DFT results

Within LDA, MoS2Te2W [P3m1, No. 156] (-3% biaxial strain in the (0001) plane, other dimensions held) is found to have a calculated electronic band gap of 0.00 eV.
Within WC, GeN4Si2 [P21/m, No. 11] (remark: doubtful) is found to have an average electron effective mass of 0.50 m0.
Within MACE-MPA-0+D3(BJ) (machine-learned potential), MgO4Sn2Zn [P4/nmm, No. 129] (at 2 GPa) is found to have a volume per atom of 14.2 Å3/atom.
A nanosheet of diantimony tritelluride was studied in GGA-PBE, where its conduction band minimum below the vacuum level equals 4.18 eV.
Within r²SCAN+rVV10, NbS2 [P-3m1] is found to have a softest optical mode frequency at q = 0 (negative if unstable) of 220.2 cm-1.
wurtzite indium monoantimonide (+0.8% biaxial strain in the (0001) plane) was studied in MACE-MPA-0+D3(BJ) (machine-learned potential), where its volume per atom equals 35.1 Å3/atom. As measured, unstrained InSb (F-43m) has a volume of 34.12 Å³/atom (diffraction).
CdIn4O8Zn [F-43m, No. 216] was studied in GGA-PBEsol, where its ν (Hill average) equals 0.343, its vL (polycrystal) equals 5.585 km s⁻¹, its transverse acoustic velocity vT in polycrystalline form equals 2.727 km s⁻¹ and its Debye temperature from elastic wave velocities equals 384.4 K.
Within HSE, ferric antimonate [Cmmm, No. 65] (+2.4% uniaxial strain along [010], other dimensions held) is found to have a magnetic moment per atom of 0.00 μ_B/atom.
Within GGA-PBEsol, a sheet of WPCl (remark: doubtful) is found to have an ionisation energy of 6.40 eV.
Within GGA-PBE, VSbS3 [P3m1] is found to have a magnetic moment per atom of 0.40 μ_B/atom.
MoO9W2 [Cmmm, No. 65] (-4.5% biaxial strain in the (001) plane) was studied in GGA-PBEsol, where its ΔE vs. the undeformed cell equals 96.56 meV/atom and its average in-plane normal stress (+ tensile, − compressive) equals -24.30 GPa.
A-type lanthanum sesquioxide was studied in PBEsol+D3, where its volume per atom equals 15.8 Å3/atom. Experimentally, La2O3 (Ia-3) has a volume of 18.62 Å³/atom (diffraction).
AlB2GaN4 [Amm2, No. 38] was studied in SevenNet-l3i5+D3(BJ) (machine-learned potential), where its VRH shear modulus G equals 158.7 GPa, its VRH-averaged elastic modulus E equals 394.9 GPa, its ν (Hill average) equals 0.244, its empirical Vickers hardness estimate equals 23.96 GPa, its vL (polycrystal) equals 10.33 km s⁻¹ and its transverse acoustic velocity vT in polycrystalline form equals 6.012 km s⁻¹.
GeHScSr [P-6m2, No. 187] was studied in LDA, where its volume per atom equals 19.5 Å3/atom.
cubic perovskite NbO3Sr [Pm-3m, No. 221] was studied in GGA-PBEsol, where its volume per atom equals 13.0 Å3/atom. Experimentally, NbO3Sr (Pnma) has a volume of 13.07 Å³/atom (diffraction).
PtS4Zr [C2/m, No. 12] was studied in r²SCAN+SOC (remark: doubtful: it includes the strain energy of another functional's geometry), where its formation energy from the elements equals -1.05 eV/atom.